{"compound": "MgCdZnO3", "space_group": "No. 156", "method": "MACE-MPA-0 (machine-learned potential)", "elastic constant C44 [GPa]": 53.62}
{"compound": "wurtzite MgTe", "space_group": "P63mc", "experiment": "band gap 3.49 eV (β, wurtzite, direct)", "method": "r²SCAN+D3(BJ)", "calculated E_gap [eV]": 3.05}
{"compound": "ordered Zr0.5Ti0.5Si2", "space_group": "No. 12", "method": "r²SCAN", "unit cell dimension a [Å]": 14.26, "length of lattice vector b [Å]": 3.616, "c lattice constant [Å]": 7.231, "ρ [g/cm3]": 4.479, "mean distance to the closest neighbouring atom [Å]": 2.515, "conventional-cell β [°]": 90.09}
{"compound": "HfZrV2H8", "space_group": "No. 166", "method": "GGA-PBE", "remark": "doubtful: the cell and its end members may not have kept one structure", "ΔE_mix vs. R-3m ZrVH4 and R-3m HfVH4 [meV per atom]": 0.060}
{"compound": "(11-20)-oriented HfMoN2 surface", "space_group": "No. 187", "system": "thickness t = 9.0 Å", "method": "GGA-PBE", "electronic DOS in a window of about ±0.2 eV centered on the Fermi energy [states/eV per atom]": 0.546}
{"compound": "(0001)-oriented ordered Si0.5Sn0.5 surface", "space_group": "No. 166", "system": "film thickness: 20.6 Å, termination: H", "method": "HSE06@PBE", "calculated minimum direct band gap [eV]": 1.133}
{"compound": "MoSeTe", "space_group": "No. 8", "system": "sheet, 1 ML", "method": "PBE+D3(BJ)", "cleaving energy [J/m2]": 0.54}
{"compound": "(0001)-oriented α-trilithium antimonide surface", "system": "thickness t = 12.5 Å", "method": "RPBE+D3", "surface energy per unit area [J/m2]": 0.56}
{"compound": "1T-TiTe2", "space_group": "P-3m1", "system": "sheet, 3 layers", "experiment": "TiTe2 (1T-CdI2 type, P-3m1): work function 5.5 eV ((001) face, very-low-energy electron diffraction)", "method": "r²SCAN+D3(BJ)-ATM+SOC", "workfunction [eV]": 4.89}
{"compound": "wurtzite CuCl", "space_group": "P63mc", "experiment": "CuCl (F-43m): band gap 3.5 eV (direct, approximate)", "method": "GGA-PBEsol", "calculated E_gap [eV]": 0.56}
{"compound": "WMo2S6", "space_group": "No. 8", "system": "sheet, 2-layer-thick film", "method": "HSE06@PBE", "remark": "doubtful", "EA [eV]": 3.77}
{"compound": "(10-10)-oriented ScAl3O6 surface", "space_group": "No. 164", "system": "thickness t = 10.9 Å", "method": "GGA-PBEsol", "remark": "doubtful: it includes the strain energy of another functional's geometry", "surface energy per unit area [J/m2]": 1.44}
{"compound": "GeSi2C2Sn", "space_group": "No. 156", "method": "LDA", "unit cell dimension a [Å]": 3.462, "c lattice constant [Å]": 8.690, "ρ [g/cm3]": 4.998, "mean distance to the closest neighbouring atom [Å]": 1.980, "shortest interatomic distance [Å]": 1.852}
{"compound": "α-quartz GeO2", "space_group": "P3121", "system": "(0001) surface, 7.5 Å film", "method": "r²SCAN", "remark": "doubtful: it includes the strain energy of another functional's geometry", "surface energy per unit area [J/m2]": 1.12}
{"compound": "SnPtS4", "space_group": "No. 12", "system": "sheet, 1 ML", "method": "LDA", "EA [eV]": 5.17}
{"compound": "Sb3Se8", "space_group": "R-3", "method": "revPBE", "electronic DOS in a window of about ±0.4 eV centered on the Fermi energy [states/eV per atom]": 0.365}
{"compound": "Ba2SnTiO6", "space_group": "Fm-3m", "method": "SevenNet-0+D3(BJ) (machine-learned potential)", "enthalpy of formation [eV per atom]": -2.80}
{"compound": "CdCl2-type cobaltous chloride", "space_group": "No. 166", "system": "sheet, 4-layer-thick film", "method": "LAK", "valence band maximum below the vacuum level [eV]": 7.02}
{"compound": "Zn2Cd3S4Te", "space_group": "No. 119", "method": "HSE", "calculated largest spacing between adjacent energy levels near the Fermi level [eV]": 1.343, "calculated HOMO-LUMO energy gap ΔEHL [eV]": 1.343}
{"compound": "(010)-oriented Al2GaP2As surface", "space_group": "No. 44", "system": "thickness t = 5.9 Å", "method": "GGA-PBE", "EA [eV]": 5.03}
{"compound": "MgAl2H8", "system": "sheet", "method": "GGA-PBE", "valence band maximum below the vacuum level [eV]": 7.74}
{"compound": "CrTaS4", "space_group": "P-6m2", "method": "vdW-DF", "electronic DOS in a window of about ±0.4 eV centered on the Fermi energy [states/eV per atom]": 0.438}
{"compound": "Ti2RuOs", "space_group": "No. 225", "method": "GGA-PBEsol", "calculated E_gap [eV]": 0.00}
{"compound": "NbMoCr2Al2C2", "space_group": "No. 156", "method": "LDA", "unit cell dimension a [Å]": 2.928, "c lattice constant [Å]": 12.99}